Calculated properties

With HSE06@PBE, we obtain for the (010) surface of InGaS3 (space group Cm) (7.7 Å film) an ionisation energy of 7.07 eV.

Calculations on the (10-10) surface of PtTe2 (space group P-3m1) (3.5 Å film) with PET-MAD-S 1.6 (machine-learned potential) yield a specific surface energy of 0.34 J/m^2.

Calculations on MgZnGe2O6 (space group Cm) with rigid-ion Morse (force field) yield a polycrystalline shear modulus in the Voigt-Reuss-Hill approximation of 55.56 GPa, a polycrystalline Young's modulus (Hill) of 146.4 GPa, a highest zone-center phonon frequency of the computed cell of 925.0 cm-1, a Poisson's ratio from the Hill-averaged bulk and shear moduli of 0.318, a speed of sound (longitudinal, polycrystalline) of 6.409 km/s and a S-wave velocity of the polycrystalline material of 3.313 km/s.

With LDA, we obtain for ZnSnO<sub>3</sub> (zinc tin trioxide) (space group C2/m, No. 12) a volume per atom of 11.9 Å³/atom.

Calculations on Pb<sub>3</sub>Zr<sub>2</sub>TiO<sub>9</sub> (space group P3m1, No. 156) with PBE yield a volume per atom of 14.3 Å³/atom.

With HSE06@PBE, we obtain for the Sr<sub>2</sub>CaF<sub>6</sub>(11-20) surface (space group P-3m1, No. 164) (7.9 Å slab) a theoretical bandgap of 7.61 eV.

With PBEsol, we obtain for the LaAuSb<sub>2</sub>(100) surface (space group P4/nmm, No. 129) (6.6 Å slab) a vacuum work function of 3.87 eV.

With LDA, we obtain for rock-salt barium monotelluride a volume per atom of 40.6 Å³/atom. As measured, it has a volume of 42.62 Å³/atom (diffraction).

Calculations on the In<sub>4</sub>NP<sub>3</sub>(11-20) surface (space group R3m, No. 160) (4.1 Å slab) with PBE yield an average nearest-neighbour interatomic distance of 2.352 angstrom, a geometric slab thickness excluding atomic radii of 2.807 angstrom and a separation of the closest pair of atoms of 2.081 angstrom.

Calculations on the S-phase MgCuAl<sub>2</sub>(001) surface (7.0 Å slab) with PBEsol yield a specific surface energy of 1.56 J/m^2.

Calculations on PtAl<sub>4</sub> (space group I4/m, No. 87) with PET-OMAD-S (machine-learned potential) yield a formation enthalpy of -0.38 eV atom⁻¹.

With r²SCAN+D4, we obtain for the epsilon-lutetium sesquisulfide(0001) surface (6.0 Å slab) (remark: doubtful: it includes the strain energy of another functional's geometry) a specific surface energy of 1.14 J/m^2.

With optB88-vdW, we obtain for the (110) surface of GaTaO<sub>4</sub> (gallium orthotantalate) (space group I4<sub>1</sub>/amd, No. 141) (6.8 Å slab) (remark: doubtful: it includes the strain energy of another functional's geometry) a specific surface energy of 1.07 J/m^2.

Calculations on a neutral O interstitial in Y2TaNbO8 (space group C2) (24-atom cell, from the pure elements) with MACE-MPA-0 (machine-learned potential) yield a defect formation energy of 1.50 eV.

With LDA, we obtain for chlorine on the selenium site (site 1 of 2) in ordered AlTe<sub>0.25</sub>Se<sub>0.5</sub>S<sub>0.25</sub> (space group P3m1, No. 156) (site fraction 1/8) (remark: doubtful: the moment doesn't fit the electron count, so bands are partly filled on this k-mesh) a cell spin magnetic moment of 0.778 μB and a maximum atom-resolved spin moment of 0.176 μB.

With PBE+D3(BJ), we obtain for an atomically thin sheet of tetragonal LaOBiS<sub>2</sub> (N = 2 layers) a CBM depth below vacuum of 4.49 eV.